Task: estimate the rVV10 result for CaTi2O4-type magnesium chromite.
Answer: cell length a 2.863 angstrom, b lattice parameter 9.594 angstrom and lattice constant c 9.781 angstrom
When it is measured, a = 2.851, b = 9.489, c = 9.679 Å (powder, X-ray diffraction, on the paper's own axes).

Q: What does PBE+D3 give for calcium zinc oxysulfide (CaZnOS) (P6₃mc, No. 186)?
A: The cell length a is 3.735 angstrom and the lattice constant c is 11.313 angstrom.
In the lab, it shows a = 3.757, c = 11.404 Å.

Q: What does LDA give for Cs (Im-3m)?
A: The cell length a is 5.763 angstrom.
As measured, it has a = 6.05 Å (bcc, equilibrium value at absolute zero).

Q: What does PBE0 give for calcium magnesium silicide (CaMgSi) (Pnma, No. 62)?
A: The cell length a is 7.463 angstrom, the b lattice parameter is 4.426 angstrom and the lattice constant c is 8.274 angstrom.
When it is measured, a = 7.482, b = 4.432, c = 8.313 Å (on the paper's own axes).

Task: estimate the GGA-PBEsol result for pyrite-type OsS2 (Pa-3).
Answer: cell length a 5.601 angstrom
In experiments on it, a = 5.63 Å (C2 (pyrite type), diffraction).

Task: estimate the OFR2 result for C40 chromium disilicide.
Answer: cell length a 4.366 angstrom and lattice constant c 6.316 angstrom
In the lab, it shows a = 4.42, c = 6.35 Å (C40).

Task: estimate the r²SCAN result for L21 Ni₂HfSn.
Answer: cell length a 6.227 angstrom
In experiments on it, a = 6.24 Å (diffraction).

Task: estimate the r²SCAN+D4 result for α-dicobalt silicide.
Answer: cell length a 4.833 angstrom, b lattice parameter 3.695 angstrom and lattice constant c 6.946 angstrom
Experiment gives Co2Si (Pnma) a = 4.918, b = 3.738, c = 7.109 Å (diffraction, on the paper's own axes).

Task: estimate the GGA-PBEsol result for beta-gallium sesquiselenide.
Answer: cell length a 6.659 angstrom, b lattice parameter 11.674 angstrom, lattice constant c 6.644 angstrom and lattice parameter β 108.83 deg
As measured, it has a = 6.66 Å (diffraction structure determination, on the paper's own axes).

Q: What does r²SCAN+rVV10 give for CeB6 (Pm-3m)?
A: The cell length a is 4.120 angstrom.
Measurements on CeB6 (Pm-3m) find a = 4.141 Å (CaB6 type, single crystal, slightly off-stoichiometric, mean Ce0.99B6 or CeB5.84, X-ray diffraction).

Q: What does vdW-DF-cx give for cubic elpasolite Cs₂KMnF₆?
A: The cell length a is 9.043 angstrom.
Experiment gives it a = 9.067 Å (single crystal, single-crystal X-ray diffraction).

Task: estimate the r²SCAN+D3 result for dipotassium trimolybdate (K₂Mo₃O₁₀) (C2/c, No. 15).
Answer: cell length a 13.897 angstrom, b lattice parameter 7.823 angstrom, lattice constant c 8.850 angstrom and lattice parameter β 99.22 deg